r2SCAN+rVV10 run on CsReCl4 (Ama2, no. 40) finished: volume = 28.8 Å³/atom
r²SCAN run on Sc4AgP (F-43m, no. 216) finished: volume = 20.4 Å³/atom
r²SCAN run on NaPrGeS4 (P21/m, no. 11) finished: volume = 24.3 Å³/atom
r²SCAN run on ZrRh3B (Pm-3m, no. 221) finished: volume = 13.9 Å³/atom
r2SCAN+rVV10 run on RbErS2 (R-3m, no. 166) finished: volume = 26.3 Å³/atom; vs experimental value: volume 26.67 Å³/atom (293 K, diffraction)
r2SCAN+rVV10 run on C2HAg2ClN2S2 (P21/c) finished: volume = 16.4 Å³/atom; vs experimental value: volume 17.07 Å³/atom (291 K, diffraction)
r²SCAN run on NbRh3Zn2 (P4/mmm, no. 123) finished: volume = 14.3 Å³/atom
r²SCAN run on AgAu5Zn6 (Immm) finished: volume = 15.6 Å³/atom
r²SCAN run on TiCuGaAl (Pmmm, no. 47) finished: volume = 14.3 Å³/atom
r2SCAN+rVV10 run on C10H12N2O4S (P-1, no. 2) finished: volume = 9.3 Å³/atom
r²SCAN run on Ce3Al (Pm-3m, no. 221) finished: volume = 26.7 Å³/atom; vs experimental value: Ce3Al (P63/mmc): volume 29.27 Å³/atom (diffraction)
r²SCAN run on Ba2Au7Sn (P-4m2) finished: volume = 24.8 Å³/atom
r²SCAN run on Sr3Zn3Ge2 (Cmcm, no. 63) finished: volume = 26.3 Å³/atom
r²SCAN run on BaHg2F8 (C2) finished: volume = 15.3 Å³/atom
r2SCAN+rVV10 run on Cs3BaSr2Cl9 (P-3m1, no. 164) finished: volume = 37.8 Å³/atom
r2SCAN+rVV10 run on K2PuCl4F2 (C2/m) finished: volume = 24.3 Å³/atom
r²SCAN run on MnPtAl (P63/mmc, no. 194) finished: volume = 14.9 Å³/atom
r2SCAN+rVV10 run on C12H14Cl2N2O8 (P-1, no. 2) finished: volume = 9.8 Å³/atom; vs experimental value: volume 10.17 Å³/atom (120 K, diffraction)
r²SCAN run on Sr2MgCu4Sn3 (P-4m2) finished: volume = 21.8 Å³/atom
r²SCAN run on NaSr2OsO6 (P21/c, no. 14) finished: volume = 13.4 Å³/atom
r2SCAN+rVV10 run on PdSeS (P212121, no. 19) finished: volume = 20.5 Å³/atom
r²SCAN run on Sr2Rh5Ga4 (Fmmm, no. 69) finished: volume = 18.9 Å³/atom
r2SCAN+U run on Mg2WMoO6 (P21/c, no. 14) finished: volume = 10.8 Å³/atom
r2SCAN+U run on Na5LiMn2(CO3)2(PO4)2 (Pm, no. 6) finished: volume = 11.7 Å³/atom